Calculations on Hf2NiCu3AlGa (P3m1) (+2.25% biaxial strain in the (0001) plane) with r²SCAN yield a unit cell dimension a of 4.232 Å, a lattice constant c of 15.60 Å, a D_calc of 9.647 g/cm³, an average nearest-neighbor distance ⟨d_NN⟩ of 2.533 Å, a shortest Ga nearest-neighbour distance of 2.509 Å and a maximum first-shell bond length around gallium of 2.575 Å.

With GGA-PBEsol, we obtain for Y3IrAl3SnGe (P-6, hexagonal) (uniaxially strained by +1.5% along [11-20], zero transverse strain) an average DOS within approximately ±0.2 eV of the Fermi level of 0.263 states/eV per atom, a strain-induced change in total energy of 2.175 meV per atom and a uniaxial stress (tension positive) of 2.260 GPa.

With GGA-PBEsol, we obtain for PdCu3Au (Cm, monoclinic) a volume per atom of 13.2 Å3/atom.

With PET-OMat-S (machine-learned potential), we obtain for Pd3Ag6Sn2Bi (P3m1) a volume per atom of 19.1 Å3/atom.

With GGA-PBEsol, we obtain for cubic Heusler Mn3Ge (Fm-3m) (remark: doubtful) an average DOS within approximately ±0.2 eV of the Fermi level of 0.735 states/eV per atom, a mean Fermi velocity ⟨v_F⟩ of 1.910 10⁵ m/s, a spin polarization near E_F of 86.55 % and a largest on-site spin moment of 2.570 μB. In experiments on Mn3Ge (P63/mmc), the ordered moment is 2.5 μB (for Mn, roughly, at 100 K, by neutron diffraction, on a powder).

Calculations on Fe3GeO4 (I-42m) with r²SCAN (remark: not the ground state) yield a net magnetization of 1.50 μB per atom.

With DD-r²SCANH, we obtain for CsHg2InTe4 (I222, orthorhombic) a calculated lowest direct band-gap energy E_dir of 2.419 eV.

With r²SCAN, we obtain for Na5AgAs2S8 (Pm, monoclinic) (remark: doubtful) a harmonic mean of the directional hole effective masses of 3.017 m_0.

Calculations on orthorhombic HgO (uniaxial [010] strain of -2.4%) with r²SCAN+D4 yield a volume per atom of 16.1 Å3/atom. When unstrained HgO (Pnma) is measured, the volume is 16.07 Å³/atom (diffraction).

Calculations on Zn7CuO8 (P4/mmm, tetragonal) (-2% isotropic strain within the (110) plane) with r²SCAN yield a net magnetization of 0.06 μB per atom.

Calculations on HgSn2Zn3O6 (P4mm, tetragonal) with rev-vdW-DF2 yield a volume per atom of 15.1 Å3/atom.

Calculations on Ba4Ni (Pm-3m, cubic) with LDA yield a volume per atom of 40.6 Å3/atom.